Formula  Space group  Case  Theory  Remark  Result  experiment
orthorhombic Mn₂OF₃  Imma  -  r²SCAN+U  without scattering by spins  lattice thermal conductivity along the a axis at room temperature from the Boltzmann transport equation with r2SCAN+U 7.33 W m⁻¹ K⁻¹; lattice thermal conductivity along the b axis at room temperature (BTE, r2SCAN+U) 5.30 W m⁻¹ K⁻¹; κL along c at room temperature (r2SCAN+U, phonon BTE) 4.54 W m⁻¹ K⁻¹; largest eigenvalue of κ_lat (r2SCAN+U, phonon BTE, T = 300 K) 7.33 W m⁻¹ K⁻¹; average κL at room temperature without isotope scattering (r2SCAN+U, phonon BTE) 5.73 W m⁻¹ K⁻¹  -
monoclinic Sn₄SbSe₇  Cm  -  DFT-PBEsol  -  volume per atom 26 A^3/atom  -
SrIn2S4  Fddd  -  r²SCANh  -  volume per atom 26 A^3/atom  volume = 25.66 Å³/atom (diffraction)
rhombohedral copper aluminum oxide  R-3m  temperature: 300  Boltzmann equation in PET-MAD, on a structure that the potential relaxed and DFT didn't  -  MLIP-BTE ⟨κ_lat⟩ at room temperature 59.76 W m⁻¹ K⁻¹; MLIP-BTE lattice thermal conductivity κL in the best-conducting direction at room temperature 77.26 W m⁻¹ K⁻¹; κL along the lowest-κ direction at room temperature (MLIP, BTE) 51.00 W m⁻¹ K⁻¹; max-to-min anisotropy ratio of the phonon thermal conductivity at room temperature from BTE calculations with a machine-learned force field 1.51; orientation-averaged phonon thermal conductivity at room temperature excluding phonon-isotope scattering (BTE with MLIP force constants) 60.82 W m⁻¹ K⁻¹; MLIP-BTE average phonon linewidth normalized by frequency at room temperature 1.18 %  thermal conductivity = 3.5 W/(m K) (delafossite, 298 K)
RbSm2CuS4  Cmcm  wavelength: 225  HSE06 with independent particles  -  α_HSE06(225 nm) 60.19 per μm; HSE06 high-frequency dielectric constant in the independent-particle approximation 5.37  -
orthorhombic In₂HfO₅  Pnma  temperature: 300  DFT-HSE06  -  κL,c (300 K, BTE, HSE06) 2.04 W m⁻¹ K⁻¹  -
monoclinic Mg₂ZnS₃  Cc  -  phonons at Γ and the response to a field (r²SCAN+rVV10)  -  zero-frequency dielectric constant ε(0) given to AMSET 6.9; effective polar optical phonon energy ħω_po 49 meV  -
rutile tin dioxide  -  (3 1 0)-oriented surface  r²SCAN+rVV10  -  surface formation energy 1.9 J/m²  -